First-principles data

Within HSE06@PBE, Cs2SiF6 (Fm-3m) is found to have a calculated bandgap of 9.49 eV.

ordered Si$_{0.5}$Ge$_{0.25}$Sn$_{0.25}$ (Pmm2, No. 25) (ε$_{biax}$ = +1.5% in the (001) plane) was studied in PBE0 (remark: doubtful: the step to a band edge, which was taken from another method's bands, may not hold here), where its calculated bandgap equals 1.27 eV.

In experiments on CdTe (P63mc), the band gap is 1.47 eV (film, UV-Vis absorption). Within PBE+D3(BJ), hexagonal CdTe is found to have a calculated bandgap of 0.78 eV.

La$_{2}$O$_{2}$Se (P$\bar{3}$m1, No. 164) (+2.25% strain along the [0001] axis, no transverse cell relaxation) was studied in HSE06@PBE, where its calculated bandgap equals 3.38 eV.

In experiments on unstrained TiH2 (Fm-3m), the band gap is 0 eV (metallic, no gap). Within r²SCAN, epsilon-TiH$_{2}$ (+3.38% shear, axes [001] and [110]) is found to have a calculated bandgap of 0.00 eV.

Within GGA-PBE, KO$_{3}$Br (R3m, No. 160) is found to have a calculated bandgap of 3.70 eV.

Within HSE06@PBE, MgIn$_{2}$GeN$_{4}$ (I$\bar{4}$, No. 82) is found to have a calculated bandgap of 1.92 eV.

Within GW (G0W0 from PBE), CaMg$_{2}$As$_{2}$ (P$\bar{3}$m1, No. 164) (ε$_{biax}$ = -0.75% in the (0001) plane) is found to have a calculated bandgap of 2.09 eV.